* LaAgSb₂ [P4/nmm]: GGA-PBEsol formation energy per atom -0.78 eV per atom
* β-FeSO₄: PBE+D3 (remark: D3 may have made this false) formation energy per atom -1.26 eV per atom; vs experiment: FeSO4 (phase not stated): formation enthalpy -217.2 kcal/mol
* pyrite-type NiS₂ [Pa3̄]: MS2 formation energy per atom -0.42 eV per atom; vs experiment: formation enthalpy -131.4 kJ/mol, or -0.454 eV/atom (298 K)
* NiNb₂O₆ [Pbcn]: r²SCAN formation energy per atom -2.55 eV per atom
* rhombohedral LaAlO₃ [R3̄c]: revTPSS formation energy per atom -3.41 eV per atom; vs experiment: formation enthalpy -3588 kJ/mol for La2Al2O6 (298 K)
* CdCl2-type CoCl₂: PBE+U formation energy per atom -1.06 eV per atom; vs experiment: formation enthalpy -313 kJ/mol, or -1.08 eV/atom (298 K, assessed thermochemical data)
* BiTeI [P3m1]: GGA-PBE formation energy per atom -0.38 eV per atom; vs experiment: formation enthalpy -82.58 kJ/mol (298 K, EMF data of Aliev and Babanly 2008)
* TlHgCl3 [Pnma]: B3LYP (remark: it relaxed far from the starting structure) formation energy per atom -0.89 eV per atom
* Rb₂TeI₆ [Fm3̄m]: AM05 formation energy per atom -0.75 eV per atom
* Cs₂Cd₃Te₄ [Ibam]: r2SCAN+D3 formation energy per atom -0.87 eV per atom
* LuCd₄O(BO₃)₃ [Cm]: SCAN formation energy per atom -2.24 eV per atom
* alpha-SnSe [Pnma]: r²SCAN formation energy per atom -0.46 eV per atom; vs experiment: formation enthalpy -0.46 eV/atom (298.15 K)
* KGaSnSe₄ [I222]: GGA-PBE formation energy per atom -0.71 eV per atom
* α-MgH₂: PET-OMat (a learned potential that was trained on PBE), at its own relaxed structure and not DFT's formation energy per atom -0.17 eV per atom; vs experiment: formation enthalpy -75.3 kJ/mol (298.15 K)
* Ba₃Gd₂P₄S₁₆ [Pbcn]: revPBE formation energy per atom -1.14 eV per atom
* CoS₂ [Pa3̄]: MS2 formation energy per atom -0.47 eV per atom; vs experiment: formation enthalpy -153.13 kJ/mol (298 K)